Calculations on KBe2BO3F2 (R32) (at 5 GPa) with GGA-PBEsol yield a volume of 9.9 Å³ per atom. As measured, KBe2BO3F2 (R-3c) at ambient pressure has a volume of 11.77 Å³/atom (298 K, diffraction).
Calculations on a 2D form of AuHO$_2$ (uniaxial strain of -0.75% parallel to the shortest primitive vector) with r²SCAN (remark: doubtful) yield an ionization energy of 6.72 eV.